compound & space group & system & method & result & experimental value \\
\hline
orthorhombic Hg$_{3}$SSe$_{2}$ & No. 36 & - & PBEsol & theoretical highest occupied to lowest unoccupied eigenvalue gap 0.000 eV & - \\
cubic KAg$_{3}$ZrSe$_{4}$ & No. 215 & - & MACE-MPA-0+D3(BJ) (machine-learned potential) & heat of formation -0.64 eV atom⁻¹ & - \\
GeSi6C6Sn & Cm & neutral Si vacancy (site 2 of 6), 28-atom cell & HSE06 & DOS near E$_{F}$ (about ±0.4 eV) 0.007 states/eV per atom & - \\
orthorhombic BeCd$_{2}$SeTe$_{2}$ & No. 44 & (0 1 0) facet, thickness t = 8.5 Å & HSEsol & ionisation energy 5.53 eV & - \\
triclinic Sn$_{2}$GeTe$_{4}$ & No. 2 & neutral Te vacancy defect (5-fold site), 35-atom supercell, referenced to the pure elements & PBEsol & E$_{form}$ 1.01 eV & - \\
1T-HfS$_{2}$ & - & - & DD-RSH-CAM & theoretical widest band gap in the vicinity of the Fermi level 1.988 eV; theoretical highest occupied to lowest unoccupied eigenvalue gap 1.988 eV & band gap = 2.02 eV (300 K, transmittance and thermoreflectance) \\
tetragonal Sc$_{2}$HfP$_{2}$ & No. 127 & - & r2SCAN & DOS near E$_{F}$ (about ±0.4 eV) 0.642 states/eV per atom & - \\
monoclinic Ti$_{4}$Zr$_{2}$C$_{5}$ & No. 12 & Nb-for-Zr substitution, site fraction 1/6 & r2SCAN & unit-cell parameter a 5.990 Å; unit cell dimension b 3.458 Å; c 13.56 Å; average of the 6 shortest interatomic distances from the doping site 2.418 Å; lattice volume change on a per-atom basis -1.016 % & - \\
WIrCo2 & Ama2 & Mn substituting for Co (next to 6 Co, 2 Ir and 4 W), 1 in 16 & r2SCAN & DOS near E$_{F}$ (about ±0.4 eV) 0.569 states/eV per atom; near-E$_{F}$ spin polarization 0.42 %; largest local spin magnetic moment μ$_{spin}$ 3.203 μ_B & - \\
PdAg$_{4}$Sn & - & (100)-oriented film, film thickness ~9 Å, plane indexed on the ordered lattice, Au replacing the outermost Ag atoms & TM & work function 4.86 eV & - \\
tetragonal RhSn$_{2}$ & No. 140 & Pd-for-Rh substitution, site fraction 1/8 & PET-MAD-S 1.6 (machine-learned potential) & energy of substitution 0.25 eV & - \\
Ca2Ru2O7 & I41/amd & Pb substituting for Ru, 1 in 8 & OFR2 & DOS near E$_{F}$ (about ±0.4 eV) 0.680 states/eV per atom & - \\